DFT results

compound  symmetry  system  method  remark  result  observed
orthorhombic Zn₂Hg₃SeTe₄  Imm2  -  r2SCAN  -  computed minimum direct band gap 0.152 eV  -
rocksalt LaS  Fm-3m  -  r2SCAN+rVV10  -  mean atomic volume 25.2 Å³ per atom  volume = 25.08 Å³/atom (diffraction)
tetragonal Li-Mn-Bi compound LiMnBi₂  P4/nmm  -  PET-OMat-S (machine-learned potential)  not the ground state  mean atomic volume 25.1 Å³ per atom  -
NaAuRe2O8  I-4  at 6 GPa  r2SCAN  -  mean atomic volume 12.5 Å³ per atom  -
orthorhombic RuNb₃O₈ (ruthenium niobium oxide)  Immm  -  r2SCAN  -  mean atomic volume 11.5 Å³ per atom  -
cubic Pd-Cu-Au-In compound PdCuAuIn  F-43m  at 5 GPa  PBE  -  DOS within ~0.2 eV of E_F 0.324 states/eV per atom; mean Fermi speed 11.32 10⁵ m/s  -
orthorhombic Na₃Cu₃NAs  Pmmm  -  PET-OMAD-S (machine-learned potential)  -  mean atomic volume 25.7 Å³ per atom  -
AlN (aluminum nitride)  -  +1% uniaxial strain along [0001]  HSE06@PBE  -  computed minimum direct band gap 5.536 eV  unstrained AlN (wurtzite, P63mc): band gap = 6.2 eV (298 K)
B1 SiC  -  -  PET-OMAD-S (machine-learned potential)  -  relative total energy (R3m phase taken as zero) 657.4 meV/atom  -
BaGeO3  R32  -  PBE  -  formation energy -1.81 eV per atom  -
cubic ScAlN₂ (scandium aluminum nitride)  Fd-3m  -  SevenNet-0 (machine-learned potential)  -  formation energy -1.54 eV per atom  -
vacancy-ordered double perovskite Cs₂SnCl₆  -  -1% biaxial strain in the (001) plane  PBE+D3(BJ)  -  computed band gap E_g 2.60 eV  unstrained Cs2SnCl6 (cubic vacancy-ordered double perovskite, Fm-3m): optical gap = 3.97 eV (powder, UV-visible reflectance/absorption)
monoclinic LiAg₃Cl₄ (lithium silver chloride)  C2/m  -  GFN1-xTB (tight binding)  doubtful: it relaxed to a cell whose proportions differ from the given one's by over 8%  average electron effective mass 1.07 m_0  -
orthorhombic VGeSi  Fdd2  +1.5% uniaxial strain along [100]  r2SCAN  -  mean atomic volume 13.6 Å³ per atom  -
trigonal Hf₃Nb₃C₄ (hafnium niobium carbide)  P3m1  -  r2SCAN+rVV10  -  DOS within ~0.2 eV of E_F 0.430 states/eV per atom  -
TiAl  P4/nmm  +2% uniaxial strain along [110]  PBE  -  DOS within ~0.2 eV of E_F 0.929 states/eV per atom  -
O3-NaScO2  R-3m  +3% biaxial strain in the (0001) plane, other dimensions held  PBEsol  -  E_strained − E_unstrained 20.36 meV/atom; half-trace of the in-plane stress tensor (compression negative) 9.142 GPa  -
open-framework Si (Si24)  -  -  r2SCAN  -  computed band gap E_g 0.72 eV  band gap = 1.3 eV (orthorhombic o-Si24 (CAS zeolite type), quasidirect, approximate)
hexagonal HfSiC₂  P6₃mc  -  SCAN  -  direction-averaged hole mass m_h (harmonic mean) 1.223 m_0  -
rhombohedral Li-Y-Pd-Mg compound LiY₃Pd₂Mg₂  R-3m  -  PBE  -  D_calc 4.653 g/cm³; average nearest-neighbor distance ⟨d_NN⟩ 2.874 Å; a-axis lattice constant 4.483 Å; unit cell dimension c 32.92 Å; average nearest-neighbor distance at the 6-coordinate Mg site 2.756 Å  -
CsCl-type AgCl  -  -  PBEsol  -  formation energy -0.54 eV per atom  AgCl (Fm-3m): formation enthalpy = -127.07 kJ/mol (298.15 K)
monoclinic LuScIn₂N₄ (lutetium scandium indium nitride)  Cm  -  PET-OMAD-S (machine-learned potential)  -  formation energy -0.82 eV per atom  -
rhombohedral HgB₂TiO₆  R-3  +1.5% biaxial strain in the (0001) plane  GW (G0W0@PBEsol)  -  computed band gap E_g 3.75 eV  -
trigonal MoVS₂Se₂  P3m1  -  PBEsol  doubtful: it includes the strain energy of another functional's geometry  formation energy -0.84 eV per atom  -
triclinic In₂Ga₃AsN₄  P1  +2.4% uniaxial strain along [001], other dimensions held  PBE  -  computed band gap E_g 0.19 eV  -
beta-Si3N4  P63/m  +1.5% biaxial strain in the (11-20) plane  PBEsol  without LO-TO splitting  highest-frequency Γ mode without LO–TO splitting 1016 1/cm  unstrained Si3N4 (P63/m): highest zone-centre phonon = 1047 cm⁻¹ (Raman)
tetragonal BaMgTa₂N₄ (barium magnesium tantalum nitride)  I-4m2  -  PET-OMat-S (machine-learned potential)  -  mean atomic volume 13.7 Å³ per atom  -
KScTi2O6  Amm2  -  PBEsol  doubtful: it includes the strain energy of another functional's geometry  formation energy -2.98 eV per atom  -
orthorhombic EuHfS₃ (europium hafnium sulfide)  Pnma  -  PBE+U  -  mean atomic volume 23.1 Å³ per atom  -
hexagonal W₄MoN₅ (tungsten molybdenum nitride)  P-6m2  -  PET-OMAD-S (machine-learned potential)  without LO-TO splitting  highest-frequency Γ mode without LO–TO splitting 503 1/cm  -
rhombohedral Li₅Cl₄Br  R-3m  -  PBE  -  Debye temperature from elastic constants 375.9 K  -
monoclinic SnGe₂S₃  Cm  -  PBE  doubtful: it relaxed to a cell whose proportions differ from the given one's by over 8%  formation energy -0.29 eV per atom  -